Computed values

Task: estimate the DFT-PBEsol result for CrSb [Cmcm].
Answer: volume 19 Å³/atom
Measurements on CrSb (P63/mmc) find a volume of 19.88 Å³/atom (diffraction).

Task: estimate the PET-OMat-S (machine-learned potential) result for ordered In0.8Al0.2P0.6Sb0.4 [Cm, monoclinic].
Answer: volume 29 Å³/atom

Q: What does DFT-PBE give for ordered Sn0.1Si0.4Ge0.5 [R3m, rhombohedral] (-1% (11-20) biaxial strain)?
A: The unit-cell parameter a is 4.017 Å, the c-axis length is 49.25 Å, the crystallographic density Dx is 4.269 g/cm³, the ⟨dNN⟩ is 2.434 Å, the smallest first-neighbour distance of tin is 2.560 Å and the maximum first-shell Sn–neighbour separation r_max is 2.596 Å.

Task: estimate the LAK result for LaYSc2O6 [P-3m1].
Answer: theoretical bandgap 3.8 eV

Task: estimate the DFT-PBEsol result for K2SnGeCl6 [P4/mmm] (at 4 GPa).
Answer: theoretical bandgap 0.0 eV

Task: estimate the DFT-PBE result for ordered NbAs0.125P0.875 [C2, monoclinic] (sheared by +4.5% between the [100] and [010] axes).
Answer: ⟨dNN⟩ 2.523 Å, smallest first-neighbour distance of phosphorus 2.501 Å and maximum first-shell P–neighbour separation r_max 2.587 Å

Task: estimate the DFT-PBE result for ordered MgGe0.5Si0.5O3 [R3, rhombohedral] (remark: without LO-TO splitting).
Answer: highest optical phonon frequency at Γ 712 cm^-1

Task: estimate the DFT-HSE06 result for MnLiO2 [P-1, triclinic] (-1.5% (001) biaxial strain).
Answer: theoretical bandgap 3.6 eV

Task: estimate the PET-OMat-S (machine-learned potential) result for WTi4CN4 [P3m1, trigonal].
Answer: isotropic shear modulus μ (Hill approximation) 150.3 GPa, polycrystalline Young's modulus (Hill) 379.6 GPa, elastic constant C11 510.5 GPa, elastic constant C12 135.8 GPa, elastic constant C13 110.9 GPa and elastic constant C33 669.7 GPa

Task: estimate the DFT-r2SCAN result for tetragonal ZrO2.
Answer: static dielectric constant ε0 56
In the lab, ZrO2 (P42/nmc) shows a static permittivity of 26 (tetragonal, ceramic, 298 K, at 100 kHz).

Task: estimate the PBE+D3(BJ) result for Au2AgLiBr8 [P-1, triclinic].
Answer: harmonic mean of the directional hole effective masses 1.729 m_0

Task: estimate the DFT-PBE result for ZnPbS2 [P3m1, trigonal].
Answer: static dielectric constant ε0 11